Calculated properties

crystal	symmetry	system	experiment	functional	remark	calculated E$_{gap}$ [eV]
tetragonal Al$_8$Pb	I4/mmm	-	-	DFT-LDA	-	0.0
trigonal Ga$_6$Se$_5$S	P3m1	-	-	N12-SX	-	2.0
trigonal Pb$_4$Mg$_2$Se$_5$Te	P-3m1	-	-	B3LYP	-	1.4
2H delafossite YCuO$_2$	-	under biaxial strain of +1.2% in the (10-10) plane	unstrained YCuO2 (phase not stated): optical gap 3.5 eV	HSE	-	4.0
orthorhombic Cd$_2$AsN$_3$	Cmc2$_1$	-	-	DFT-LDA	-	0.4
trigonal RuIrCo	P3m1	12 GPa	-	LAK	-	0.0
trigonal RuNi$_2$Al$_3$	P-3m1	under biaxial strain of +0.75% in the (11-20) plane	-	DFT-LDA	-	0.0
trigonal ZrMo$_2$Se$_8$	P-3m1	-	-	r²SCAN+D3(BJ)	-	0.4
orthorhombic Ta$_6$V$_2$Pd	Immm	uniaxial strain ε = +1% along [010]	-	HSE	-	0.0
monoclinic MgZr$_2$N	C2/m	-	-	MS0	doubtful	0.0
tetragonal LaSc$_2$ZnN	P4/mmm	-	-	HSE	-	0.0
orthorhombic NiGe$_2$	Cmce	under biaxial strain of +1% in the (010) plane	-	optB88-vdW	-	0.0
cubic AsS	F-43m	-	AsS (realgar, P21/c): optical gap 2.4 eV (photoconductivity)	r²SCAN	-	0.0
cubic PtNi$_3$Al$_4$	Im-3m	-	-	r²SCAN	-	0.0
Kr	Fm-3m	+3% biaxial strain in the (111) plane, other dimensions held	unstrained Kr (solid, Fm-3m): band gap 11.7 eV (from Wannier series limit, n=2 and 3 lines, optical exciton series)	HSE06+D3	-	8.6
tetragonal NaLiSn$_4$Cl$_{10}$	I422	-	-	rev-vdW-DF2	-	2.7
tetragonal SrAg$_2$Si$_2$	I4/mmm	under biaxial strain of +2% in the (001) plane	-	GGA-PBEsol	-	0.0
V2CrS4Se2	P3m1	-	-	r²SCAN+rVV10	-	0.0
epsilon-Co$_3$N	-	AFM stacking of FM (0001) layers	-	GGA-PBEsol	-	0.0
NaMoTl2F6	Fm-3m	-	-	sX-LDA	-	3.0
SrCu2S2	P-3m1	-	-	HSE	-	2.2
hexagonal RbLiMoO$_4$	P6$_3$	-	-	B1WC	-	6.1
rhombohedral Pb$_2$Se$_3$	R-3c	-	-	vdW-DF3-opt2	-	0.0
ZrSn3S7Te	P3m1	+1.6% uniaxial strain along [1-100]	-	HSE	-	0.0
triclinic Mo$_2$FeTe$_4$	P-1	using the Mo$_2$RuTe$_4$ cell parameters	-	GGA-PBEsol	doubtful: the gap is so narrow that the bands may be crossed or inverted	0.1
monoclinic Cu$_2$MnSiSSe$_3$	Cm	-	-	PBEsol+U+SOC	-	1.2
CaBi2O6	P-31m	+1% biaxial strain in the (10-10) plane, other dimensions held	-	MN15	-	4.3
tetragonal CH$_4$N$_2$Se	P4/nmm	0.5 GPa	-	HSE06+D3	-	4.8
tetragonal SrHg$_2$Ga$_2$	P4/nmm	under biaxial strain of +2% in the (110) plane	-	GGA-PBEsol	-	0.0
monoclinic ScZrFeGe$_2$	C2/m	-	-	r²SCAN+rVV10	-	0.0
rhombohedral Sb$_2$S$_3$	R-3c	1.5 GPa	Sb2S3 (orthorhombic stibnite, Pnma) at ambient pressure: band gap 1.7 eV (single crystal, optical absorption)	HSEsol	-	1.4
cubic CuAlF$_4$	P-43m	-	-	GGA-PBEsol	-	0.4